{"compound": "Ti2SnS2Se4", "space_group": "P3m1, trigonal", "method": "r2SCAN+D3(BJ)-ATM", "ΔHf [eV/atom]": -1.06}
{"compound": "Zr3Ti2NbN6", "space_group": "C2/m", "method": "PBEsol", "bulk modulus B [GPa]": 284}
{"compound": "NiFe5", "space_group": "P2/m", "method": "BEEF-vdW", "density of states within about 0.2 eV of the Fermi energy [states/eV per atom]": 0.927, "spin polarization near the Fermi level [%]": -54.95, "maximum spin magnetic moment on a single atom [μ_B]": 2.590}
{"compound": "KRbSnCl6", "space_group": "P3m1, trigonal", "method": "SOGGA", "electron band mass [m_e]": 0.58}
{"compound": "HfRuSi", "space_group": "Pnma, orthorhombic", "method": "PET-OMAD-S (machine-learned potential)", "atomic volume [A^3/atom]": 15.5}
{"compound": "ZrRh2Pd", "space_group": "P4/mmm, tetragonal", "method": "PET-OMAD-S (machine-learned potential)", "GH [GPa]": 98.49, "Hill-averaged Young's modulus [GPa]": 254.3, "C11 [GPa]": 296.6, "C12 [GPa]": 155.2, "C13 [GPa]": 156.6, "C33 [GPa]": 294.1}
{"compound": "Rb2CdI3Cl", "space_group": "Immm, orthorhombic", "method": "PBEsol", "atomic volume [A^3/atom]": 39.8}
{"compound": "TaNiSi", "space_group": "F-43m, cubic", "system": "at 15 GPa", "method": "PBEsol", "ρ(300 K) [micro-ohm cm]": 56.3}
{"compound": "Pt2CuGa", "space_group": "Cmmm", "method": "PBEsol", "calculated band gap [eV]": 0.00}
{"compound": "Fe2Co3Sn", "space_group": "P-3m1", "method": "TM", "atomic volume [A^3/atom]": 12.5}
{"compound": "CuO", "space_group": "F-43m", "system": "+2.4% uniaxial strain along [110]", "method": "PBEsol", "calculated band gap [eV]": 0.00}
{"compound": "CsGeH3", "space_group": "R3m, rhombohedral", "method": "RPA@r2SCAN", "remark": "doubtful: it includes the strain energy of another functional's geometry", "ΔHf [eV/atom]": -0.16}
{"compound": "ordered Sr0.25Ca0.75S", "space_group": "P4/mmm, tetragonal", "system": "-0.75% uniaxial strain along [110]", "method": "r2SCAN+D3(BJ)", "lowest optical phonon frequency at Γ (imaginary shown as negative) [cm-1]": 75.29, "average high-frequency dielectric constant": 4.550, "long-wavelength refractive index n∞ averaged over polarisation directions": 2.133}
{"compound": "SnGe4O9", "space_group": "C2, monoclinic", "method": "AK13", "electron band mass [m_e]": 1.56}
{"compound": "Ta2W2CN3", "space_group": "Pm, monoclinic", "method": "r2SCAN", "electron-phonon interaction constant lambda": 0.319, "electronic mean free path ℓ at 300 K [nm]": 8.671}
{"compound": "SnGeSiO6", "space_group": "P312", "method": "MACE-MPA-0+D3(BJ) (machine-learned potential)", "ΔHf [eV/atom]": -2.23}
{"compound": "Ta2Hf2Ru", "space_group": "I4/mmm, tetragonal", "method": "PBEsol", "C33 [GPa]": 151.3, "C44 [GPa]": 95.28, "Drude plasma energy ħω_p averaged over directions [eV]": 4.951, "in-plane Drude plasma frequency [eV]": 5.674, "Drude plasma energy ħω_p along the c axis [eV]": 3.023, "(ρλ)_avg over directions [10⁻¹⁶ Ω m²]": 8.490}
{"compound": "cubic HgTe", "space_group": "F-43m, cubic", "method": "Stillinger-Weber (force field)", "atomic volume [A^3/atom]": 33.7, "observed": "volume 33.50 Å³/atom (diffraction)"}
{"compound": "ScNbV2P2", "space_group": "I4mm, tetragonal", "method": "LDA", "calculated band gap [eV]": 0.00}
{"compound": "ordered Si0.125Ge0.875O2", "space_group": "P1, triclinic", "method": "r2SCAN", "static dielectric constant ε0": 7.0}
{"compound": "B2Al2PSb2As", "space_group": "C2, monoclinic", "method": "SCAN", "calculated lowest direct bandgap [eV]": 0.538}
{"compound": "InGaAl2Sb4", "space_group": "Cm, monoclinic", "method": "HSE06", "ΔHf [eV/atom]": -0.25}
{"compound": "Ti4ZrN4", "space_group": "I4/m, tetragonal", "system": "-4.5% biaxial strain in the (001) plane", "method": "r2SCAN", "remark": "doubtful: the average over energy may be far from the value at the Fermi level itself, and can even change the other way", "density of states within about 0.2 eV of the Fermi energy [states/eV per atom]": 0.420}
{"compound": "Mg2PAt", "space_group": "I-42d", "method": "PET-MAD-S 1.6+D3(BJ) (machine-learned potential)", "C44 [GPa]": 17.66, "Poisson's ratio (Hill)": 0.321, "longitudinal sound speed in the polycrystalline material [km s⁻¹]": 3.469, "vt (polycrystal) [km s⁻¹]": 1.780, "elastic-constant Debye temperature TD [K]": 189.1}
{"compound": "YScTe", "space_group": "P4/nmm, tetragonal", "method": "optB88-vdW", "ΔHf [eV/atom]": -0.91}
{"compound": "CaAsPN4", "space_group": "Cc", "method": "optB88-vdW", "electron band mass [m_e]": 0.64}
{"compound": "Cd2ZnSe3", "space_group": "I-4m2", "system": "at 1.5 GPa", "method": "PBEsol", "atomic volume [A^3/atom]": 25.5}
{"compound": "chalcopyrite AgTlSe2", "space_group": "I-42d", "system": "-2.25% biaxial strain in the (100) plane", "method": "AM05", "remark": "without LO-TO splitting", "highest Γ-point phonon frequency [cm-1]": 178}
{"compound": "Rb2NaAlH6", "space_group": "Fm-3m, cubic", "method": "SevenNet-0 (machine-learned potential)", "GH [GPa]": 13.11, "Hill-averaged Young's modulus [GPa]": 33.06, "C11 [GPa]": 36.34, "C12 [GPa]": 16.34, "C44 [GPa]": 15.72, "Poisson's ratio (Hill)": 0.261}
{"compound": "Sc4N2O3", "space_group": "C2/m, monoclinic", "method": "PBEsol", "GH [GPa]": 81.67, "Hill-averaged Young's modulus [GPa]": 208.1, "Poisson's ratio (Hill)": 0.274, "longitudinal sound speed in the polycrystalline material [km s⁻¹]": 8.232, "vt (polycrystal) [km s⁻¹]": 4.591}
{"compound": "HfPd6Zn", "space_group": "P4/mmm, tetragonal", "system": "+0.75% biaxial strain in the (001) plane", "method": "SevenNet-0 (machine-learned potential)", "energy relative to the unstrained structure [meV/atom]": 0.739, "average in-plane normal stress (+ tensile, − compressive) [GPa]": 0.985}
{"compound": "BaNiF6", "space_group": "R-3m, rhombohedral", "system": "+2% uniaxial strain along [1-100], other dimensions held", "method": "PBEsol", "energy relative to the unstrained structure [meV/atom]": 1.208, "uniaxial stress σ (positive in tension) [GPa]": 1.358}